Simulation summary

| formula | space group | system | functional | remark | result | measured |
|---|---|---|---|---|---|---|
| hcp Os | - | platinum substitutional (Pt_Os), 1/36 substitution | MACE-MPA-0 (machine-learned potential) | - | substitution energy 0.30 eV | - |
| Cd3ZnCl8 | #12 | - | MACE-MPA-0+D3(BJ) (machine-learned potential) | - | lowest optical phonon at the zone centre (negative if imaginary) 36.01 cm⁻¹ | - |
| GaAlO3(11-20) slab | #148 | 7.4 Å slab | PBE | - | calculated band gap 2.20 eV | GaAlO3 (alloy, R-3c): band gap 6.45 eV (film, XPS energy-loss onset) |
| WSSe | #8 | - | PBE+D3(BJ) | - | lattice constant a 12.62 Å; lattice constant b 3.219 Å; lattice constant c 9.717 Å; density 8.748 g/cm³; mean distance to the nearest neighbour 2.447 Å; β of the conventional cell 121.7 ° | - |
| MoRu3Si4 | #187 | - | AM05 | - | density of states within about 0.4 eV of the Fermi level 0.529 states/eV per atom | - |
| ZrO2 | - | (101)-oriented film, approx. thickness 15 Å, Se instead of the outermost O | HSE06@PBE | - | ionization energy 6.37 eV | - |
| α-Sb2Te3 | - | neutral antisite tellurium on the antimony sublattice (Te_Sb), antimony-rich, 35 atoms/cell | PBE+D3(BJ) | - | defect formation energy 1.08 eV | - |
| MgHg2STe2(11-20) slab | #156 | 4.5 Å slab | PBEsol+D3(BJ) | - | electron affinity 3.67 eV | - |
| GaAl3PAs3 | #160 | silicon on the gallium site (Si_Ga), 1/4 substitution | PBEsol | - | calculated widest gap near the Fermi level 0.646 eV; calculated gap between filled and empty levels 0.000 eV | - |
| Ni2Si(110) slab | #225 | 13.2 Å slab | PBE | - | work function 4.86 eV | Ni2Si (Pnma): work function 4.9 eV |
| orthorhombic CdP2 | - | neutral cadmium vacancy (V_Cd), cadmium-rich, 24 atoms/cell | r2SCAN | - | defect formation energy 2.89 eV | - |
| Sn5S9Se | #8 | - | PBE+D3(BJ) | doubtful | hole mass (harmonic mean over directions) 0.563 m_e | - |
| B2 ScAg | Pm-3m | - | PW91 | doubtful: it includes the strain energy of another functional's geometry | energy of formation -0.28 eV/atom | formation enthalpy -52.5 kJ/mol |
| InS | #194 | - | PBEsol+D3 | - | calculated smallest direct gap 0.656 eV | InS (Pnnm): smallest direct gap 2.44 eV (single crystal, 300 K, optical measurements) |
| Sr2RuSnO6 | I4/m | Al substituting for Sn, 1 in 4 | PBEsol | - | lattice constant a 5.536 Å; lattice constant c 8.018 Å; mean distance from the doped site to its 6 nearest neighbours 1.952 Å; change in volume per atom -2.633 % | - |
| AlB3N4 | - | two-dimensional crystal | PBE | - | ionization energy 5.58 eV | - |